DFT results

cubic CaLi6Br8 (Fm-3m) / r²SCAN / static dielectric constant ε_0 15.8
hexagonal Ir3UB2 (P6/mmm) / r2SCAN+rVV10 / calculated band gap 0.00 eV; vs measured: Ir3UB2 (phase not stated): band gap = 0 eV (a metal, no gap)
orthorhombic Al2La3Ge2 (Immm) / r²SCAN / density 5.57 g/cc / E_compound − E_competing phases -3 meV atom⁻¹ / atomisation energy per atom 4.63 eV/atom / D(E_F) 0.40 per eV per atom
monoclinic AlCuBr2Cl2 (C2) / HSE06 / calculated band gap 4.38 eV; vs measured: AlCuBr2Cl2 (alloy, P-42c): optical gap = 4.39 eV (diffuse reflectance onset)
tetragonal AuPtLi2 (P4/mmm) / r²SCAN / minimum over directions of the r2SCAN phonon-limited resistivity ρ at room temperature 3.01 μΩ·cm / resistivity anisotropy ρ_max/ρ_min (r2SCAN) 3.25 / Ziman resistivity ρ_e-ph at T = 77 K (r²SCAN) 0.73 μΩ·cm / r2SCAN relative temperature coefficient of the electron-phonon resistivity, d(ln ρ)/dT, at room temperature 0.363 % per K / Drude relaxation time at room temperature (r2SCAN) 21.5 fs / plasma energy ħω_p (r2SCAN) 7.62 eV
Pb3Te2I2 (C2/m) / r2SCAN+rVV10 / volume per atom 38.7 Å^3/atom
orthorhombic Ba3NaSiSb (Pmn2_1) / r2SCAN+rVV10 / density 4.42 g/cc / E_compound − E_competing phases 30 meV atom⁻¹ / atomisation energy per atom 3.32 eV/atom
ZrCl (R-3m) / r2SCAN+rVV10 / formation energy per atom -1.59 eV/atom; vs measured: formation enthalpy = -63 kcal/mol (single crystal, 298.15 K)